With WC, we obtain for sphalerite zinc telluride a cell volume per atom of 28.1 Å³/atom. In experiments on it, the volume is 28.08 Å³/atom (diffraction).